First-principles data

A15 Mo3Si [Pm-3n], Ge substituting for Si, 1 in 8 | r²SCAN | a-axis lattice constant 4.897 Å | average of the 12 shortest interatomic distances from the doping site 2.755 Å | relative variation of the volume per atom 0.380 %
ordered Ge0.375Si0.625 [#1], Ga incorporated on the Ge sublattice (site 1 of 3), 1 out of 12 | PBE | a-axis lattice constant 3.952 Å | length of lattice vector b 6.831 Å | length of lattice vector c 6.816 Å | average of the 4 shortest interatomic distances from the doping site 2.436 Å | relative variation of the volume per atom 0.174 %
NaBiSSe [#160] | PBEsol | a-axis lattice constant 4.088 Å | length of lattice vector c 20.63 Å | theoretical density 5.722 g/cm^3 | average nearest-neighbor distance ⟨dNN⟩ 2.874 Å | shortest interatomic distance 2.840 Å
LiZn [Pm-3m] | PBEsol | a-axis lattice constant 3.039 Å | theoretical density 4.277 g/cm^3 | average nearest-neighbor distance ⟨dNN⟩ 2.632 Å | shortest interatomic distance 2.632 Å
MgCd2S3 [Cm] | r²SCAN | a-axis lattice constant 7.104 Å | length of lattice vector b 12.31 Å | length of lattice vector c 4.108 Å | theoretical density 3.912 g/cm^3 | average nearest-neighbor distance ⟨dNN⟩ 2.478 Å | mean interatomic distance between sulfur and its 4 nearest neighbouring atoms 2.514 Å
Mo3Sn [#194] | PBEsol | a-axis lattice constant 5.700 Å | length of lattice vector c 4.671 Å | theoretical density 10.27 g/cm^3 | average nearest-neighbor distance ⟨dNN⟩ 2.723 Å | shortest interatomic distance 2.680 Å
Na2O [Fm-3m] | PBE | a-axis lattice constant 5.594 Å | theoretical density 2.352 g/cm^3 | average nearest-neighbor distance ⟨dNN⟩ 2.422 Å | mean interatomic distance between sodium and its 4 nearest neighbouring atoms 2.422 Å [measured: a = 5.55 Å (295 K), density = 2.36 g/cm³]
Cd5HgS5Se [#156] | PBEsol | a-axis lattice constant 4.165 Å | length of lattice vector c 20.36 Å